Calculations on As1 Cl5 F1 K1 Rb2 (No. 107) with PBEsol+D3(BJ) (remark: doubtful: it includes the strain energy of another functional's geometry) yield a heat of formation of -1.75 eV/atom.
With GFN1-xTB (tight binding), we obtain for ordered Sn$_{0.1}$Ge$_{0.1}$Si$_{0.8}$C (No. 6) a K$_0$ of 197 GPa.
With MACE-MPA-0 (machine-learned potential), we obtain for Br2 Cl1 Cs1 Pb1 (No. 123) a heat of formation of -1.52 eV/atom.
With GGA-PBE, we obtain for a film with its surfaces parallel to the (110) planes of indium phosphide (thickness: approx. 12 Å) a valence band maximum below the vacuum level of 5.16 eV.
Calculations on SrCa2F6 (Immm) with PET-MAD-S 1.6+D3(BJ) (machine-learned potential) yield a heat of formation of -4.30 eV/atom.
Calculations on a V$_{Ni}^{×}$ center in marcasite-type nickel diantimonide (periodic cell with 24 atoms) with SCAN yield a near-Fermi-level density of states (DOS, window half-width ≈ 0.4 eV) of 0.439 states/eV per atom.
Calculations on a H$_{i}^{×}$ center in Al1 Sc1 (No. 166) (+4.5% biaxial strain in the (111) plane, 32-atom supercell) with GGA-PBEsol yield a largest host-atom relaxation distance of 0.340 Å.
Calculations on a 2D sheet of O2 Pb1 Sn1 (No. 129) (3-layer stack) with r²SCAN yield a calculated E$_{gap}$ of 1.22 eV.
With mBJ, we obtain for HfZrSnGeO8 (Pm) an orientationally averaged effective hole mass (harmonic average) of 2.086 m_0.
With GGA-PBEsol, we obtain for Al1 O4 Sc1 Zn1 (No. 160) a C$_{33}$ of 304.6 GPa and a C$_{44}$ of 63.37 GPa.
Calculations on ordered Cd$_{0.6}$Zn$_{0.3}$Hg$_{0.1}$Se$_{0.2}$Te$_{0.8}$ (No. 5) with r²SCAN yield an electron effective mass m* of 0.08 m_0.
Calculations on Al4 Au4 Ba1 Ta1 (No. 99) with GGA-PBE yield a lattice parameter along the a axis of 4.326 Å and a lattice parameter c of 10.81 Å.
With GGA-PBEsol, we obtain for Y2AlSi2 (Immm) a mean atomic volume of 19.8 Å³/atom. Experimentally, it has a volume of 20.17 Å³/atom (diffraction).
With GGA-PBEsol, we obtain for a V$_{Ta}^{×}$ center (7-fold site) in B4 Ta3 (No. 71) (periodic cell with 35 atoms) a near-Fermi-level density of states (DOS, window half-width ≈ 0.4 eV) of 0.205 states/eV per atom.
Calculations on a V$_{Cs}^{×}$ center in vacancy-ordered double perovskite cesium tin(IV) chloride (36-atom cell, chemical potentials of the pure elements) with r2SCAN+D3(BJ) (remark: doubtful: it includes the strain energy of another functional's geometry) yield a formation energy E$_f$ of 6.53 eV.
With GGA-PBEsol, we obtain for a Hf$_{Ti}$ center in titanium monoboride (No. 62) (doped with 6.25% hafnium) a near-Fermi-level density of states (DOS, window half-width ≈ 0.4 eV) of 0.534 states/eV per atom.
With GGA-PBE, we obtain for a Bi$_{Pb}$ center in cotunnite lead(II) fluoride (1 of 8 replaced) a substitution energy E$_{sub}$ of 2.51 eV.
Calculations on a 2D sheet of ordered In$_{0.5}$Ga$_{0.5}$Se with GGA-PBEsol yield an electron affinity χ of 4.03 eV.
With PBE+D3(BJ), we obtain for a 2D sheet of Br3 F3 Sc2 (No. 146) (3-layer stack) an energy of cleavage of 0.22 J/m².
Calculations on a 2D sheet of ordered W$_{0.5}$Mo$_{0.5}$S$_2$ with HSE yield a calculated largest spacing between adjacent energy levels near the Fermi level of 2.417 eV and a calculated electronic gap between occupied and empty levels of 2.417 eV.
Calculations on Br3 Cs1 I3 K1 S1 (No. 160) with DFT-LDA (remark: doubtful) yield an electron effective mass m* of 0.21 m_0.
With HSEsol, we obtain for CrPb2O5 (C2/m) a calculated largest spacing between adjacent energy levels near the Fermi level of 2.802 eV and a calculated electronic gap between occupied and empty levels of 2.802 eV. As measured, CrPb2O5 (C2/m) has a band gap of 2.2 eV (film, spectral photoconductivity).
With GGA-PBEsol, we obtain for the (10-11) surface of NbCo6Ge6 (P6/mmm) (3.7 Å film) a work function φ of 4.72 eV.
With vdW-DF2, we obtain for dinickel boride (No. 140) a near-Fermi-level density of states (DOS, window half-width ≈ 0.2 eV) of 0.601 states/eV per atom.
With DFT-LDA, we obtain for the (100) facet of B2 Nb3 (No. 127) (12.3 Å thick layer) (remark: doubtful: it includes the strain energy of another functional's geometry) a surface energy of 3.64 J/m².
Calculations on a V$_{Al}^{×}$ center in Al1 As2 In2 P1 (No. 8) (30-atom cell, chemical potentials of the pure elements) with GGA-PBEsol (remark: doubtful) yield a formation energy E$_f$ of 3.91 eV.
With GGA-PBE, we obtain for alpha-NiS (P63/mmc) a near-Fermi-level density of states (DOS, window half-width ≈ 0.4 eV) of 0.709 states/eV per atom.
With SCAN, we obtain for Ba substituting for Sr in SrPt2 (Fd-3m) (1 in 8) (remark: doubtful: it includes the strain energy of another functional's geometry) a substitution energy E$_{sub}$ of 0.45 eV.
With HSE06+D3(BJ), we obtain for the (11$\bar{2}$0) facet of Cd2 Hg1 S2 Se1 (No. 156) (4.2 Å thick layer) a valence band maximum below the vacuum level of 6.27 eV.
Calculations on Ge1 N2 O1 Si1 (No. 9) with GGA-PBE yield a calculated E$_{gap}$ of 3.74 eV.
Calculations on a V$_{Ag}^{×}$ center in Ag1 Cu1 In4 (No. 97) (periodic cell with 24 atoms) with r²SCAN yield a near-Fermi-level density of states (DOS, window half-width ≈ 0.4 eV) of 0.384 states/eV per atom.
With PBE+D3(BJ), we obtain for As substituting for S in GaS (R-3m) (under +2.4% of biaxial strain in the (0001) plane, 1 in 32) a substitution energy E$_{sub}$ of 1.69 eV.